{"formula": "RuFe2Pd", "sg": "P4/mmm, #123", "xc": "GGA-PBEsol", "remark": "not the ground state", "average volume per atom [Å³/atom]": 13.0}
{"formula": "NaNb4O5F", "sg": "P4/mmm", "case": "-1% biaxial strain in the (001) plane", "xc": "PET-OMAD-S (machine-learned potential)", "E(ε) − E(0) [meV atom⁻¹]": 3.568, "average in-plane stress (σxx + σyy)/2 (tensile > 0) [GPa]": -4.603}
{"formula": "rhombohedral WS2", "xc": "rev-vdW-DF2", "average volume per atom [Å³/atom]": 18.0, "measured": "volume = 17.74 Å³/atom (diffraction)"}
{"formula": "PbCl2", "case": "2D form", "xc": "r²SCAN", "reciprocal of the direction-averaged inverse hole effective mass [m₀]": 1.807, "average in-plane Young's modulus of the sheet [N/m]": 16.41}
{"formula": "IrNiGe2", "sg": "Pmn21", "case": "+2% biaxial strain in the (001) plane, other dimensions held", "xc": "PET-OMat-S (machine-learned potential)", "E(ε) − E(0) [meV atom⁻¹]": 13.34, "average in-plane stress (σxx + σyy)/2 (tensile > 0) [GPa]": 6.763}
{"formula": "ordered MgSe0.25Te0.75", "sg": "P-4m2, #115", "xc": "HSE06@PBE", "computed bandgap [eV]": 3.00}
{"formula": "VSn2S6", "sg": "P-3m1", "xc": "PBE+D3(BJ)", "total magnetic moment per atom [μB per atom]": 0.11}
{"formula": "Hf2ZrS2Se4", "case": "2D form", "xc": "r²SCAN", "lattice parameter along the a axis [Å]": 6.483, "unit-cell parameter b [Å]": 11.24, "mean nearest-neighbor separation [Å]": 2.605, "out-of-plane distance between the outermost atoms [Å]": 3.154, "shortest S–neighbor distance in the first coordination shell [Å]": 2.543, "distance from sulfur to the furthest atom in its first coordination sphere [Å]": 2.569}
{"formula": "rocksalt ZrN", "sg": "Fm-3m, #225", "case": "(001)-plane biaxial strain: +2.4%, cell clamped out of plane", "xc": "GGA-PBEsol", "mean nearest-neighbor separation [Å]": 2.276, "shortest Zr–neighbor distance in the first coordination shell [Å]": 2.276, "distance from zirconium to the furthest atom in its first coordination sphere [Å]": 2.331}
{"formula": "WSeO6", "sg": "P4mm, #99", "case": "fixed WMoO6 cell", "xc": "GGA-PBEsol", "remark": "doubtful", "N(E) within ~0.2 eV of EF [states/eV per atom]": 0.399}
{"formula": "Ga3P2As", "sg": "I-4m2", "xc": "r²SCAN", "average volume per atom [Å³/atom]": 21.0}
{"formula": "Y3Al2BN6", "sg": "P3m1", "xc": "GGA-PBE", "average volume per atom [Å³/atom]": 13.8}
{"formula": "ordered Hf1.5Ti1.5C2", "sg": "P3m1, #156", "xc": "r²SCAN", "average volume per atom [Å³/atom]": 13.8}
{"formula": "GeO", "sg": "Pnma, #62", "xc": "rev-vdW-DF2", "reciprocal of the direction-averaged inverse hole effective mass [m₀]": 0.517}
{"formula": "Nb4W3Mo", "sg": "Pm", "case": "-3% biaxial strain in the (001) plane", "xc": "r²SCAN", "average volume per atom [Å³/atom]": 16.4}
{"formula": "MgIn2SiO6", "sg": "I4/m", "xc": "GGA-PBE", "computed bandgap [eV]": 0.98}